| Crystal | Symmetry | Case | Theory | Remark | Result | measured |
|---|---|---|---|---|---|---|
| C$_{10}$H$_{10}$FeN$_4$O$_{10}$ | P$\bar{1}$ | at 4.5 GPa | optB88-vdW | doubtful: the gap is so narrow that the bands may be inverted | m$_e$* 3.34 m₀ | - |
| CdNa$_2$SiSe$_4$ | I$\bar{4}$2m | - | MS0 | - | formation energy -0.80 eV per atom | - |
| W2TiMoTe8 | P3m1 | +1.6% uniaxial strain along [1-100] | r2SCAN+rVV10 | - | density of electronic states g(E) within roughly 0.4 eV on either side of the Fermi level 0.215 states/eV per atom; strain energy per atom 2.074 meV atom⁻¹; axial stress under uniaxial loading (tensile positive) 1.669 GPa | - |
| Ni2Cu5 | R-3m | - | GGA-PBEsol | - | V/N 11.0 Å3/atom | - |
| IrLaGe$_3$ | I4mm | - | GGA-PBEsol | - | density of electronic states g(E) within roughly 0.2 eV on either side of the Fermi level 0.306 states/eV per atom | - |
| M'-YTaO4 | P2/c | - | GGA-PBEsol | - | calculated bandgap energy 4.03 eV | band gap 5.1 eV (powder, absorption edge and luminescence excitation) |
| Mo$_3$Nb | Immm | - | MACE-MPA-0 (machine-learned potential) | - | lowest optical-branch frequency at the BZ center (negative for an imaginary mode) 166.5 cm^-1 | - |
| Si$_2$H$_2$Cl$_4$ | P2$_1$/c | at 3 GPa | HSE06+D3 | - | a 6.772 Å; length of lattice vector b 6.051 Å; unit cell dimension c 7.924 Å; crystallographic density D$_x$ 2.126 g/cm3; avg. NN distance r$_{NN}$ 1.749 Å; smallest first-neighbour distance of silicon 1.465 Å | - |
| Rh$_2$UGe$_2$ | I4/mmm | +2.4% uniaxial strain along [100] | PBEsol+SOC | - | density of electronic states g(E) within roughly 0.4 eV on either side of the Fermi level 1.400 states/eV per atom; maximum atom-resolved spin moment 1.600 μ_B; largest orbital moment magnitude on any atom 2.674 μ_B | - |
| YScCu2O4 | P-3m1 | -3.6% biaxial strain in the (0001) plane, other dimensions held | TASK | - | m$_e$* 0.86 m₀ | - |
| GaAu$_2$RhSc$_4$ | R$\bar{3}$m | - | SG4 | - | V/N 18.2 Å3/atom | - |
| ordered In$_{4.5}$Ga$_{0.5}$Pb | P4/mmm | +1% biaxial strain in the (010) plane | BEEF-vdW | - | calculated bandgap energy 0.00 eV | - |
| beta-B$_2$O$_3$ | - | - | HSE06 hybrid DFT | - | V/N 7.4 Å3/atom | B2O3 (P3121): volume 9.05 Å³/atom (diffraction) |
| NbFeBiSrO$_6$ | R3 | -0.75% biaxial strain in the (0001) plane | PBEsol+DMFT | - | largest lasting magnetic moment of any d shell in the paramagnetic regime 3.822 μ_B; maximum instantaneous local moment of a d shell 3.848 μ_B | - |
| Mo$_3$S$_4$Te$_2$ | P3m1 | - | r2SCAN+D3(BJ) | - | V/N 20.7 Å3/atom | - |
| InPd$_2$Zr | P4/mmm | - | r2SCAN+SOC | - | V/N 18.4 Å3/atom | - |